Simulation summary

r2SCAN+U gives O3-LCO (temperature: 300) a lattice thermal conductivity along c at 300 K by the Boltzmann equation in r2SCAN+U of 8.27 W/(m K). As measured, it has a thermal conductivity of 4 W/(m K) (polycrystal, 280 K, steady-state). r2SCAN+U predicts that potassium cuprate(III) (KCuO2) (space group Pmmm, no. 47) (temperature: 300) has a lattice thermal conductivity along c at 300 K by the Boltzmann equation in r2SCAN+U of 5.06 W/(m K). r2SCAN+U predicts that Zn2W3O8 (space group P63mc) (temperature: 300) has a lattice thermal conductivity along c at 300 K by the Boltzmann equation in r2SCAN+U of 6.80 W/(m K) and a rise in the lattice thermal conductivity in r2SCAN+U at 300 K with one isotope of each element of 1.8 %. r2SCAN+U gives Hf2V2O9 (space group C2/m, no. 12) (temperature: 300) a lattice thermal conductivity along c at 300 K by the Boltzmann equation in r2SCAN+U of 4.67 W/(m K). r2SCAN+U predicts that CsCuO2 (space group Cmcm) (temperature: 300) has a lattice thermal conductivity along c at 300 K by the Boltzmann equation in r2SCAN+U of 12.03 W/(m K). r2SCAN+U predicts that Tl2Ni2O7 (space group Fd-3m, no. 227) (temperature: 300) has a lattice thermal conductivity along c at 300 K by the Boltzmann equation in r2SCAN+U of 5.70 W/(m K). r2SCAN+U predicts that CuBO2 (space group I-42d, no. 122) (temperature: 300) has a lattice thermal conductivity along c at 300 K by the Boltzmann equation in r2SCAN+U of 10.04 W/(m K). r2SCAN+U gives delafossite copper indium oxide (space group R-3m, no. 166) (temperature: 300, grain: 50) a lattice thermal conductivity along c at 300 K by the Boltzmann equation in r2SCAN+U of 38.28 W/(m K) and a share of the lattice thermal conductivity in r2SCAN+U at 300 K that is left in grains of 50 nm of 35 %. r2SCAN+U gives Cu3TiTa3O11 (space group Cc, no. 9) (temperature: 300) a lattice thermal conductivity along c at 300 K by the Boltzmann equation in r2SCAN+U of 1.77 W/(m K). r2SCAN+U gives Ag7Co7Au6Rh6O26 (space group R-3, no. 148) (temperature: 300, grain: 50) a lattice thermal conductivity along c at 300 K by the Boltzmann equation in r2SCAN+U of 16.85 W/(m K) and a share of the lattice thermal conductivity in r2SCAN+U at 300 K that is left in grains of 50 nm of 44 %. r2SCAN+U gives NiAu2O4 (space group I4/mmm) (temperature: 300, grain: 50) a lattice thermal conductivity along c at 300 K by the Boltzmann equation in r2SCAN+U of 24.97 W/(m K) and a share of the lattice thermal conductivity in r2SCAN+U at 300 K that is left in grains of 50 nm of 31 %. r2SCAN+U gives Cu4WO5 (space group I-4, no. 82) (temperature: 300) a lattice thermal conductivity along c at 300 K by the Boltzmann equation in r2SCAN+U of 1.78 W/(m K). r2SCAN+U gives CsCuO (space group Cmcm, no. 63) (temperature: 300) a lattice thermal conductivity along c at 300 K by the Boltzmann equation in r2SCAN+U of 2.19 W/(m K). r2SCAN+U+rVV10 predicts that SnMoO2F6 (space group Amm2, no. 38) (temperature: 300) has a lattice thermal conductivity along c at 300 K by the Boltzmann equation in r2SCAN+U of 5.99 W/(m K). r2SCAN+U gives Na2Ti3O7 (space group P21/m) (temperature: 300) a lattice thermal conductivity along c at 300 K by the Boltzmann equation in r2SCAN+U of 1.40 W/(m K). r2SCAN+U gives PtTiO4 (space group Cmmm, no. 65) (temperature: 300) a lattice thermal conductivity along c at 300 K by the Boltzmann equation in r2SCAN+U of 48.49 W/(m K). r2SCAN+U gives Ag7Mg3Co7Pt3Au6O26 (space group R3) (temperature: 300, grain: 50) a lattice thermal conductivity along c at 300 K by the Boltzmann equation in r2SCAN+U of 14.88 W/(m K) and a share of the lattice thermal conductivity in r2SCAN+U at 300 K that is left in grains of 50 nm of 36 %. r2SCAN+U gives Sm7ScMo6O30 (space group R-3) (temperature: 300) a lattice thermal conductivity along c at 300 K by the Boltzmann equation in r2SCAN+U of 1.62 W/(m K). r2SCAN+U gives sodium cuprate(III) (NaCuO2) (space group Pnma, no. 62) (temperature: 300) a lattice thermal conductivity along c at 300 K by the Boltzmann equation in r2SCAN+U of 4.47 W/(m K). r2SCAN+U gives CsTi2V3O12 (space group R-3c) (temperature: 300) a lattice thermal conductivity along c at 300 K by the Boltzmann equation in r2SCAN+U of 1.81 W/(m K). r2SCAN+U predicts that LaTiSbO6 (space group P312, no. 149) (temperature: 300) has a lattice thermal conductivity along c at 300 K by the Boltzmann equation in r2SCAN+U of 4.48 W/(m K). r2SCAN+U predicts that TlYNi2O7 (space group Imma, no. 74) (temperature: 300) has a lattice thermal conductivity along c at 300 K by the Boltzmann equation in r2SCAN+U of 3.78 W/(m K).